DFT results

Crystal & Symmetry & Functional & Bulk modulus [GPa] & observed \\
\hline
Lu6RhBi2 & P-62m & r2SCAN & 68 & - \\
rhombohedral Mn7F16 & R-3, No. 148 & r2SCAN & 72 & - \\
hexagonal Co7W & P-6m2, No. 187 & r2SCAN & 231 & - \\
double perovskite Ba2MgWO6 & Fm-3m & r2SCAN & 135 & bulk modulus = 137 GPa (powder, high-pressure equation of state) \\
Nb2MoB2 & P4/mbm & r2SCAN & 274 & - \\
cubic Ni7Co & Fm-3m, No. 225 & r2SCAN & 217 & - \\
tetragonal Ni6FeTi & P4/mmm, No. 123 & r2SCAN & 213 & - \\
La3SnSi & Cmmm & r²SCAN+rVV10 & 55 & - \\
cubic CdPb3Se4 & Pm-3m, No. 221 & r²SCAN+rVV10 & 57 & - \\
orthorhombic Nb3P2 & Pnma, No. 62 & r²SCAN+rVV10 & 208 & - \\
hexagonal TlAgPd & P6_3/mmc, No. 194 & r²SCAN+rVV10 & 113 & - \\
tetragonal Al3AgSb2Te2 & P-4m2, No. 115 & r²SCAN+rVV10 & 53 & - \\